Calculated properties

[DFT-PBEsol] Al2Ga2N3As [P3m1]: ΔHf = -0.57 eV/atom
[MS-PBEl] cubic TiS2 [Fd-3m]: ΔHf = -1.29 eV/atom [measured: TiS2 (P-3m1): formation enthalpy = -407 kJ/mol (powder, thermochemical tables of Kubaschewski et al.)]
[DFT (LDA)] Ca2MnO4 [I4/mmm] (remark: not the ground state; doubtful: it includes the strain energy of another functional's geometry): ΔHf = -2.86 eV/atom
[DFT-r2SCAN] InPbGaF6 [P312]: ΔHf = -2.50 eV/atom
[BEEF-vdW] MgCd2Zn2O5 [Cm]: ΔHf = -1.55 eV/atom
[RPA@PBEsol] Ru2AlB2 [Cmmm] (remark: doubtful: it includes the strain energy of another functional's geometry): ΔHf = -0.33 eV/atom
[PET-OMat-S (machine-learned potential)] Ga4Al3P6As [R3m]: ΔHf = -0.49 eV/atom
[DFT-PBEsol] Cu2InGaS4 [I-42m]: ΔHf = -0.56 eV/atom
[r2SCAN+D3(BJ)-ATM] Rh3Cu2Ag2 [Amm2] (remark: doubtful: it includes the strain energy of another functional's geometry): ΔHf = 0.15 eV/atom
[RPA@PBEsol] C40 VSi2 [P6422] (remark: doubtful: it includes the strain energy of another functional's geometry): ΔHf = -0.42 eV/atom [measured: formation enthalpy = -125.6 kJ/mol, or -0.4339 eV/atom (hexagonal)]
[RPA@PBEsol] Mn2MoN [R-3m] (remark: not the ground state; doubtful: it includes the strain energy of another functional's geometry): ΔHf = -0.01 eV/atom
[DFT-PBEsol] BaFeSeO6 [P312] (remark: doubtful: two programs disagree under PBEsol): ΔHf = -1.58 eV/atom
[DFT-HSE06] ScSi2 [I4/mmm] (remark: doubtful: it includes the strain energy of another functional's geometry): ΔHf = -0.25 eV/atom
[DFT-PBEsol] LaAgPb2Al [I-4m2]: ΔHf = -0.18 eV/atom
[WC] HfV2C2 [Immm]: ΔHf = -0.74 eV/atom
[DFT (LDA)] Pb6SnSSe6 [R3m] (remark: doubtful: it includes the strain energy of another functional's geometry): ΔHf = -0.50 eV/atom
[RPA@r2SCAN] CaSrPBr [R3m]: ΔHf = -1.81 eV/atom
[PET-OMat-S (machine-learned potential)] Al4BiAs2 [P1]: ΔHf = -0.02 eV/atom
[r2SCAN+rVV10] Cr2Ga2Se5 [P-3m1]: ΔHf = -0.69 eV/atom
[DFT-HSE06] TaW4Mo4 [I4/mmm]: ΔHf = -0.08 eV/atom
[DFT-PBEsol] Pd3Ag6Sn2Bi [P3m1]: ΔHf = -0.14 eV/atom
[SevenNet-0 (machine-learned potential)] Ti2Rh [I4/mmm]: ΔHf = -0.67 eV/atom
[DFT-PBEsol] In2B2Al3As7 [R3m]: ΔHf = -0.01 eV/atom
[DFT (LDA)] ScTe2 [Immm] (remark: doubtful: it includes the strain energy of another functional's geometry): ΔHf = -1.04 eV/atom
[MS-PBEl] TaCoCu2Al4 [P4/mmm] (remark: doubtful: it includes the strain energy of another functional's geometry): ΔHf = -0.20 eV/atom
[DFT-r2SCAN] ordered K0.2Na0.8Cl [Immm]: ΔHf = -2.10 eV/atom
[DFT-HSE06] Nb10V [C2/m]: ΔHf = 0.02 eV/atom
[MS2] CdGaAlSe3Te [P1] (remark: doubtful: it includes the strain energy of another functional's geometry): ΔHf = -0.66 eV/atom
[rev-vdW-DF2] K2O [R-3m]: ΔHf = -1.14 eV/atom [measured: K2O (Fm-3m): formation enthalpy = -361.5 kJ/mol (298 K)]
[DFT-r2SCAN] Hf2TiPd4P4 [Pm]: ΔHf = -0.98 eV/atom
[DFT-r2SCAN] Co3Al2 [P4/mmm]: ΔHf = -0.44 eV/atom
[DFT-r2SCAN] LiMnAs [P4/nmm] (remark: not the ground state; doubtful: it relaxed to a cell whose proportions differ from the given one's by over 8%): ΔHf = -0.59 eV/atom